Benchmark for rhombohedral AgTaO3 (R3c)

Lattice constant a. Calculations give 5.608 Å with BEEF-vdW, 5.478 Å with DFT (PBEsol), 5.522 Å with DFT (r2SCAN), 5.507 Å with SCAN, 5.567 Å with DFT (PBE), 5.516 Å with r2SCANh, 5.689 Å with vdW-DF2, 5.537 Å with revPBE+D3, 5.532 Å with PBE0, 5.506 Å with r2SCAN0, 5.586 Å with B3LYP, 5.532 Å with hybrid DFT (HSE06), 5.636 Å with BLYP and 5.527 Å with PBE+D3. Experiment gives 5.528 Å (diffraction).

Volume. Calculations give 11.82 Å³/atom with HSEsol, 12.15 Å³/atom with vdW-DF3-opt2, 11.6 Å³/atom with DFT (LDA), 11.96 Å³/atom with DFT (PBEsol), 12 Å³/atom with AM05, 12.01 Å³/atom with r2SCAN+D3, 12.07 Å³/atom with vdW-DF-C09, 12.24 Å³/atom with revPBE+D3, 12.15 Å³/atom with PBE0, 12.9 Å³/atom with RPBE, 12.16 Å³/atom with hybrid DFT (HSE06), 12.46 Å³/atom with DFT (PBE), 12.14 Å³/atom with revTPSS and 12.12 Å³/atom with DFT (r2SCAN). Experiment gives 12.10 Å³/atom (diffraction).

Lattice constant c. Calculations give 14.15 Å with vdW-DF2, 13.93 Å with DFT (PBE), 13.76 Å with PBE0, 13.77 Å with DFT (r2SCAN), 14.01 Å with revPBE, 13.91 Å with B3LYP, 13.83 Å with revPBE+D3, 13.84 Å with PBE+D3, 14.04 Å with RPBE, 13.83 Å with LAK, 13.93 Å with BEEF-vdW, 13.76 Å with hybrid DFT (HSE06), 13.68 Å with r2SCAN0 and 13.81 Å with DFT (PBEsol). Experiment gives 13.716 Å (diffraction).